Calculated properties

* B19 MoIr (Pmma), (110) surface, 10.6 Å film: DFT-LDA E_vac − EF 4.81 eV
* ordered K0.4Na0.6Cl (1 0 0) surface (I4/mmm), film 4.2 angstroms in thickness: PET-OMAD-S (machine-learned potential) γ_surf 0.23 J/m²
* 1T-SnSe2 (P-3m1), sheet, 5 layers: PBE+D3(BJ) E_vac − E_VBM 5.82 eV
* TaTiC2 (P4/mmm), (110) surface, 6.6 Å film: DFT (PBEsol) DOS within ~0.2 eV of EF 0.249 states/eV per atom
* ordered Ba0.5Sr0.5Zr0.5Ti0.5O3 (Pmmm): MACE-MPA-0 (machine-learned potential) average volume per atom 13.9 A^3/atom
* copper silver aluminum selenide CuAgAl2Se4 (I-4): PET-MAD-S 1.6+D3(BJ) (machine-learned potential) G_VRH 21.65 GPa, E_VRH 58.37 GPa, frequency of the highest optical mode at Γ in the computed cell 368.1 cm^-1, ΔE_mix vs. I-42d CuAlSe2 and I-42d AgAlSe2 9.253 meV per atom
* magnesium lead fluoride MgPbF4 (P4/mmm): DFT (r2SCAN) directionally averaged hole effective mass (harmonic mean) 1.905 m_0
* TiO2 (Pnma), (001) surface, 9.0 Å film: rSCAN E_vac − E_VBM 6.98 eV; vs experiment: TiO2 (P42/mnm): ionisation energy 7.36 eV (single crystal, (001) face, photoelectron spectroscopy)
* ordered Ga0.8Al0.2N (1 0 0) surface (I-4), film 10.6 angstroms in thickness: DFT (PBEsol) γ_surf 3.50 J/m²
* cesium titanium iodide CsTiI3 (Pm-3m): DFT (PBEsol) (remark: doubtful) DOS within ~0.4 eV of EF 0.711 states/eV per atom, spin polarisation of the electronic states near the Fermi level 98.03 %
* Ge3Si7 (Imm2), neutral Ge vacancy (site 1 of 2), 30-atom cell: GFN1-xTB (tight binding) calculated HOMO-LUMO gap 0.000 eV
* CuSi2P3 (11-20) surface (P3m1), film 5.6 angstroms in thickness: DFT (PBE) γ_surf 0.46 J/m²
* half-Heusler CoZrSb, tellurium on the antimony site (TeSb), 1 out of 8: DFT (r2SCAN) lattice parameter along the a axis 6.066 angstrom, average of the 4 shortest interatomic distances from the doping site 2.611 angstrom, atomic volume change ΔΩ/Ω0 0.049 %
* Hf3N4 (hafnium(IV) nitride) (I4_1/amd), aluminum on the hafnium site (AlHf) (4-fold site), 1 out of 12: DFT (PBEsol) total magnetic moment per cell 0.929 Bohr magnetons, largest atomic spin magnetic moment 0.061 Bohr magnetons
* Si5C (1 0 0) surface (I-4m2), 7.1 Å layer with hydrogen surface passivation: DFT (PBEsol) EA 4.00 eV
* ordered W0.5Mo0.5Te2 (P-6m2), indium on the tungsten site (InW), 1 out of 4: rev-vdW-DF2 lattice parameter along the a axis 3.548 angstrom, unit-cell parameter c 14.50 angstrom, average of the 6 shortest interatomic distances from the doping site 2.964 angstrom, atomic volume change ΔΩ/Ω0 3.891 %